DFT results

We ran HSE06 hybrid DFT on zinc-site gallium in Ag2ZnCl4 (silver zinc chloride) (I-4, no. 82) (1 in every 5 substituted) and found that its computed maximum gap around the Fermi energy is 2.278 eV, its computed energy of the lowest unoccupied state relative to the highest occupied state is 0.847 eV, its net spin magnetic moment per cell is 1 μ_B and its maximum local spin moment is 0.366 μ_B.

When ordered Sn0.2Si0.8C (Cm, no. 8) is calculated with HSE06@PBE, the computed maximum gap around the Fermi energy is 1.859 eV and the computed energy of the lowest unoccupied state relative to the highest occupied state is 1.859 eV.

When F substituting for O (4-fold site) in LaSbO4 (C2/c) (1 in 16) is calculated with HSE06 hybrid DFT, the computed maximum gap around the Fermi energy is 1.840 eV, the computed energy of the lowest unoccupied state relative to the highest occupied state is 1.163 eV, the net spin magnetic moment per cell is 1 μ_B and the maximum local spin moment is 0.164 μ_B.

We ran DSH on BaPb2F5I (P4/nmm, no. 129) and found that its computed maximum gap around the Fermi energy is 4.873 eV and its computed energy of the lowest unoccupied state relative to the highest occupied state is 4.873 eV.

We ran r2SCAN+rVV10 on Al substituting for Ga in Ga2SSe2 (I41md) (1 in 12) and found that its computed maximum gap around the Fermi energy is 2.363 eV and its computed energy of the lowest unoccupied state relative to the highest occupied state is 2.363 eV.

As measured, undoped Rb2TeI6 (P4/mnc) has an optical gap of 1.46 eV (300 K, diffuse reflectance). We ran sX-LDA on a neutral iodine-on-tellurium antisite in vacancy-ordered double perovskite Rb2TeI6 (P4/mnc, no. 128) (36-atom supercell) and found that its computed maximum gap around the Fermi energy is 0.841 eV, its computed energy of the lowest unoccupied state relative to the highest occupied state is 0.841 eV, its net spin magnetic moment per cell is 1 μ_B and its maximum local spin moment is 0.306 μ_B.

In the lab, Na2In2SiS6 (Cc) shows a band gap of 3.27 eV (monoclinic). When Na2In2SiS6 (Cc, no. 9) is calculated with HISS, the computed maximum gap around the Fermi energy is 4.014 eV and the computed energy of the lowest unoccupied state relative to the highest occupied state is 4.014 eV.

We ran DD-RSH-CAM+SOC on a neutral vacancy on the tellurium sublattice (next to 3 Cd and 1 Pb) in PbCd2Te3 (lead cadmium telluride) (Pmn21, no. 31) (24-atom supercell) and found that its computed maximum gap around the Fermi energy is 1.141 eV and its computed energy of the lowest unoccupied state relative to the highest occupied state is 1.141 eV.